Calculated properties

the Hf2ReZn(110) surface in Fm-3m (9.2 Å film) was studied in DFT (PBEsol), where its density of electronic states g(E) within roughly 0.2 eV on either side of the Fermi level equals 0.738 states/eV per atom.
orthorhombic PdS2 in Pbca was studied in rVV10, where its density of electronic states g(E) within roughly 0.4 eV on either side of the Fermi level equals 0.172 states/eV per atom.
Within DFT (PBE), a selenium substitutional on iodine in a sheet of In2SbI (25% Se) (remark: doubtful) is found to have a workfunction of 4.75 eV.
The (11-20) surface of CdHgAsI in R3m (6.9 Å film) was studied in DFT (PBE), where its ionization potential (IP) equals 5.52 eV.
Within DFT (PBE), the HfSi(10-10) surface in P63/mmc (6.5 Å film) is found to have a density of electronic states g(E) within roughly 0.2 eV on either side of the Fermi level of 0.324 states/eV per atom.
Zn substituting for Ge in WGeSi in I4mm (1 in 9) was studied in AM05 (remark: doubtful: it includes the strain energy of another functional's geometry), where its substitutional energy equals 0.40 eV.
A neutral missing carbon atom in Zr2CSn MAX phase (32-atom cell) was studied in r²SCAN+D3(BJ), where its density of electronic states g(E) within roughly 0.4 eV on either side of the Fermi level equals 0.429 states/eV per atom.
the corundum-type Ga2O3(0001) surface (6.8 Å film) was studied in PET-MAD-S 1.6 (machine-learned potential), where its surface energy γ equals 1.14 J/m².
Within optB88-vdW, a neutral missing selenium atom (site 1 of 3) in Nb2Se3Te in P3m1 (under +1% of biaxial strain in the (0001) plane, 24-atom cell, from the pure elements) (remark: doubtful: it includes the strain energy of another functional's geometry) is found to have a formation energy E_f of 2.42 eV.
MgCuSn in F-43m was studied in DFT (PBEsol), where its density of electronic states g(E) within roughly 0.2 eV on either side of the Fermi level equals 0.337 states/eV per atom and its mean carrier speed at the Fermi energy equals 10.07 10⁵ m/s.
A slab cut parallel to the (100) plane of Pt2GeSi (about 7 Å thick (on the ordered crystal's own axes), with Pb for the outermost Ge) was studied in DFT (PBE), where its workfunction equals 4.35 eV.
Rh3Al in P63/mmc was studied in DFT (r2SCAN), where its volume per atom equals 13.7 Å³ per atom.
Within DFT (PBEsol), a phosphorus substitutional on carbon (site 2 of 2) in Ge5C3 in Pmm2 (8.33% P) is found to have a density of electronic states g(E) within roughly 0.4 eV on either side of the Fermi level of 0.134 states/eV per atom.
A neutral native silicon interstitial in GeSi3O8 in C2 (24-atom cell) was studied in DFT (PBEsol), where its largest atomic shift in the host crystal equals 1.899 angstrom.
Within DFT (PBEsol), the IrTe2(010) surface in C2/m (6.0 Å film) is found to have a mean nearest-neighbour distance of 2.564 angstrom, a separation of the film's two opposite outermost atomic planes of 4.212 angstrom and a minimum distance between any two atoms of 2.503 angstrom.
MgZn3S4 in P3m1 was studied in DFT (PBE), where its a-axis lattice constant equals 3.892 angstrom and its lattice parameter c equals 12.75 angstrom.
YNbO4 in P21 was studied in r²SCAN+D3(BJ)-ATM, where its volume per atom equals 11.9 Å³ per atom. In the lab, YNbO4 (C2/c) shows a volume of 12.36 Å³/atom (diffraction).
Within TPSS, Be in Cmcm is found to have a density of electronic states g(E) within roughly 0.4 eV on either side of the Fermi level of 0.066 states/eV per atom.
Within DFT (PBEsol), a neutral missing germanium atom (6-fold site) in Ge5SiN8 in R-3m (28-atom cell) is found to have a mean radial displacement of the defect's first coordination shell (positive outward) of 0.139 angstrom and a largest atomic shift in the host crystal of 0.216 angstrom.
A neutral missing oxygen atom (next to 1 Ge and 2 Si) in GeSiO4 in P21/c (36-atom cell) was studied in DFT (PBE), where its mean radial displacement of the defect's first coordination shell (positive outward) equals -0.022 angstrom and its largest atomic shift in the host crystal equals 0.313 angstrom.
The (11-20) surface of Al3PAs2 in P3m1 (6.0 Å film) was studied in r²SCAN+D3(BJ), where its computed band gap Eg equals 0.64 eV.
A vanadium substitutional on tungsten in HfWO4 in Cmmm (1 in 4) was studied in DFT (r2SCAN) (remark: doubtful: it includes the strain energy of another functional's geometry), where its substitutional energy equals -2.70 eV.
HfSnS2Se2 in Pm was studied in PBE+D3(BJ), where its ΔEf equals -0.93 eV atom⁻¹.
Within hybrid DFT (HSE06), a freestanding sheet of Mo4Se4TeS3 (remark: doubtful) is found to have an electron affinity of 5.46 eV.